DFT results

DFT-r2SCAN run on ilmenite ZnSnO3 (remark: doubtful: it includes the strain energy of another functional's geometry) finished: ΔHf = -1.72 eV per atom
DFT-PBE run on monoclinic scandium gallium aluminum nitride ScGa2AlN4 (space group Cm) finished: atomic volume = 10.0 Å3/atom
PBE+D3(BJ) run on hexagonal B2NP (space group P-6m2), pressure: 1.5 GPa finished: atomic volume = 11.6 Å3/atom
DFT-PBE run on hexagonal Hf5CuSn3 intermetallic (space group P63/mcm), +2.4% axial strain in the [0001] direction finished: density of states within about 0.4 eV of the Fermi energy = 0.721 states/eV per atom
DFT-PBEsol run on AlSb (space group F-43m), +1.6% uniaxial strain along [110] finished: calculated band-gap energy = 1.05 eV; vs experiment: unstrained AlSb (F-43m): band gap 1.62 eV (300 K)
MACE-MPA-0+D3(BJ) (machine-learned potential) run on tetragonal magnesium hafnium oxide MgHfO3 (space group P4mm) (remark: doubtful: the cell is unstable against strain in DFT) finished: C11 = 222.1 GPa, C12 = 39.64 GPa, C13 = 83.82 GPa, C33 = 78.21 GPa, C44 = -14.69 GPa
DFT-PBEsol run on CdV2Se4 (space group Fd-3m) finished: density of states within about 0.4 eV of the Fermi energy = 0.829 states/eV per atom, near-EF spin polarization = 97.57 %, maximum site-projected spin moment = 1.919 μ_B
MACE-MPA-0 (machine-learned potential) run on monoclinic sodium vanadium sulfide NaV2S4 (space group P2/m) finished: compression modulus = 35 GPa
revTPSS run on cubic copper selenide CuSe (space group F-43m) finished: density of states within about 0.2 eV of the Fermi energy = 0.794 states/eV per atom, average Fermi velocity = 5.363 10⁵ m/s, total energy with respect to the P63/mmc structure = 3.83 meV per atom
DFT-PBEsol run on trigonal Al6P5As (space group P3m1), pressure: 2 GPa finished: a = 3.862 Å, unit-cell edge length c = 18.91 Å, ρ = 2.663 g/cc, average nearest-neighbor distance ⟨dNN⟩ = 2.355 Å, minimum distance from P to its nearest neighbors = 2.349 Å, maximum first-shell P–neighbour separation r_max = 2.359 Å
DFT-PBE run on cubic BaSnO3, -1.5% axial strain in the [110] direction finished: calculated band-gap energy = 0.73 eV; vs experiment: unstrained BaSnO3 (cubic perovskite, Pm-3m): band gap 3.0 eV (indirect, approximate)
GW (G0W0@LDA) run on tetragonal strontium titanium oxide SrTiO3 (space group P4mm) finished: calculated minimum direct energy gap = 3.883 eV; vs experiment: SrTiO3 (cubic perovskite, Pm-3m): smallest direct gap 3.77 eV (single crystal, 300 K, spectroscopic ellipsometry)
MACE-MPA-0 (machine-learned potential) run on monoclinic indium aluminum arsenide In6AlAs7 (space group Cm) finished: ΔHf = -0.27 eV per atom
DFT-HSE06 run on anti-CdCl2-type Cs2O (space group R-3m), +1% biaxial strain in the (0001) plane finished: calculated minimum direct energy gap = 2.528 eV; vs experiment: unstrained Cs2O (R-3m): smallest direct gap 2.2 eV (powder, 4.2 K, optical absorption)
WC run on orthorhombic ordered NbAs0.5P0.5 (space group Imm2) (remark: doubtful) finished: density of states within about 0.2 eV of the Fermi energy = 0.175 states/eV per atom
DFT-PBEsol run on rhombohedral magnesium zinc oxide Mg6ZnO7 (space group R-3m), biaxially strained by -0.75% in the (10-10) plane finished: a = 2.988 Å, unit-cell edge length c = 50.72 Å, ρ = 4.129 g/cc, average nearest-neighbor distance ⟨dNN⟩ = 2.093 Å, minimum distance from Mg to its nearest neighbors = 2.080 Å, maximum first-shell Mg–neighbour separation r_max = 2.112 Å
DFT-r2SCAN run on Ba2TaTiO6 (space group P4/mmm) finished: ΔHf = -3.36 eV per atom
MACE-MPA-0+D3(BJ) (machine-learned potential) run on Na2TaNbO6 (space group R-3) finished: atomic volume = 12.0 Å3/atom
optB88-vdW run on orthorhombic ordered Hf0.75Zr0.25O2 (space group Cmmm) finished: effective mass of electrons = 1.00 m_e
PET-OMAD-S+D3(BJ) (machine-learned potential) run on MgCdPI (space group P3m1) finished: compression modulus = 31 GPa
WC run on Mg3HgSeSTe2 (space group P3m1) finished: directional harmonic mean hole mass ⟨1/mh*⟩⁻¹ = 0.196 m_e
DFT-PBE run on Hg2SSe (space group P3m1) finished: atomic volume = 28.7 Å3/atom
PBE+D3(BJ) run on hexagonal AlB7P8 (space group P-6m2) finished: atomic volume = 16.1 Å3/atom
DFT-PBE run on monoclinic Co3Fe intermetallic (space group C2/m) finished: density of states within about 0.2 eV of the Fermi energy = 0.919 states/eV per atom, average Fermi velocity = 3.105 10⁵ m/s, near-EF spin polarization = -66.94 %, maximum site-projected spin moment = 2.633 μ_B
PBE0 run on orthorhombic Te2Ta2Se9 (space group Fdd2) finished: calculated band-gap energy = 1.54 eV
PET-OMat-S (machine-learned potential) run on tetragonal Mo3Co intermetallic (space group P4/mmm) finished: ΔHf = 0.16 eV per atom
DFT (LDA) run on α-HGaO2 (space group Pnma), +1.5% axial strain in the [010] direction finished: calculated band-gap energy = 3.44 eV; vs experiment: HGaO2 (α, orthorhombic, Pnma): optical gap 5.27 eV (direct allowed, sol-gel film on quartz annealed at 300 C, UV-VIS absorption)
PBE+D3(BJ) run on cubic Te (space group Pm-3m) finished: compression modulus = 58 GPa; vs experiment: Te (P3121): bulk modulus 23 GPa (298 K)
HSE06@PBE run on orthorhombic ordered GaP0.75As0.25 (space group Amm2), +1.5% axial strain in the [100] direction finished: calculated minimum direct energy gap = 2.006 eV
SevenNet-l3i5 (machine-learned potential) run on monoclinic Ca2ZrTeO6 (space group C2/m) finished: lowest optical-branch frequency at the BZ center (negative for an imaginary mode) = -233.9 cm-1
DFT-r2SCAN run on orthorhombic nickel arsenide NiAs (space group Cmc21) (remark: doubtful: it includes the strain energy of another functional's geometry) finished: ΔHf = -0.31 eV per atom; vs experiment: NiAs (hexagonal, P63/mmc): formation enthalpy -72 kJ/mol (298 K)
DFT-r2SCAN run on Ta2Nb3C5 (space group Amm2), on the lattice of Ta2Nb3N5 finished: calculated band-gap energy = 0.00 eV